Simulation summary

compound	space group	case	lab value	functional	remark	result
rhombohedral graphite (C)	R-3m	+1% [11-20] uniaxial strain	-	LDA	-	energy relative to the unstrained cell 2.150 meV/atom; uniaxial stress, positive in tension 10.60 GPa
B2 FeCo	-	ε_biax = +3% in the (110) plane	-	LDA	-	orbital moment of the most magnetic element 0.054 μB; energy relative to the unstrained cell 23.76 meV/atom; mean in-plane stress, positive in tension 11.26 GPa
Al2Co5	R-3m	-	-	SevenNet-0 (machine-learned potential)	-	bulk modulus 218 GPa
CuS2O7	P-1	-	-	PBEsol+SOC	-	net magnetic moment 0.1 μB/atom
SnPb3S2SeTe	I4mm	-	-	revTPSS	doubtful: it includes the strain energy of another functional's geometry	formation energy -0.5 eV/atom
Co2Pt3Ni2	Cm	-	-	r²SCAN	-	formation energy -0.1 eV/atom
Ta15Ru	Pm-3m	-	-	r²SCAN	-	volume 18 Å³/atom
TiSi2O6	C222	at p = 5 GPa	-	SCAN	-	calculated smallest direct gap 4.905 eV
MgHg5S3Se3	P3m1	-	-	PET-OMat-S (machine-learned potential)	-	lowest optical phonon at the zone centre (negative if imaginary) 17.70 cm⁻¹
Mo3S4Te2	P3m1	-3% biaxial strain in the (0001) plane	-	r²SCAN+D3(BJ)	-	lattice constant a 3.180 Å; lattice constant c 20.23 Å; density 6.290 g/cm³; mean distance to the nearest neighbour 2.493 Å; shortest distance from Mo to its first shell of neighbours 2.402 Å; longest distance from Mo to its first shell of neighbours 2.675 Å
MgRbK3P2	R3m	-	-	r²SCAN	-	formation energy -0.5 eV/atom
NiTa2Cl12	P-1	-	-	rVV10	-	formation energy -1.4 eV/atom
HfSiCSn	Pmm2	-	-	MACE-MPA-0 (machine-learned potential)	without LO-TO splitting	highest zone-center phonon frequency 642 cm-1
In2AuCu2Co	P-4m2	-	-	r²SCAN	-	formation energy 0.1 eV/atom
C6H4BrN3	Fdd2	-	-	HSE06+D3(BJ)	-	calculated smallest direct gap 4.206 eV; hole mass (harmonic mean over directions) 4.562 m_e
V2TaHfGe2	P4mm	-	-	r²SCAN	-	bulk modulus 185 GPa
MgMoNbC	P-3m1	-	-	r²SCAN+SOC	doubtful: it includes the strain energy of another functional's geometry	formation energy -0.2 eV/atom
Cd4ZnS5	I-4m2	-	-	GGA-PBEsol	-	mean electron effective mass 0.12 m_e
AlGa3TeSe3	P3m1	-	-	HSE06+D3	-	calculated band gap 1.4 eV
Au2Ni5FeN2	I4/mmm	-	-	GGA-PBEsol	-	volume 11 Å³/atom
AgPt2Sc	P4/mmm	-	-	GGA-PBEsol	-	lowest optical phonon at the zone centre (negative if imaginary) 117.2 cm⁻¹
B1 AlN	-	-1.5% [001] uniaxial strain	unstrained AlN (P63mc): volume 10.43 Å³/atom (diffraction)	HSE	-	volume 8 Å³/atom
WVO2	R-3m	-	-	GGA-PBEsol	-	density of states within about 0.2 eV of the Fermi level 0.630 states/eV per atom; mean Fermi velocity 3.437 10⁵ m/s
PdMnCo2	P4/nmm	-	-	GGA-PBEsol	-	elastic constant C11 277.0 GPa; elastic constant C12 132.8 GPa; elastic constant C13 163.0 GPa; elastic constant C33 249.5 GPa; elastic constant C44 131.0 GPa; Poisson's ratio (Hill average) 0.298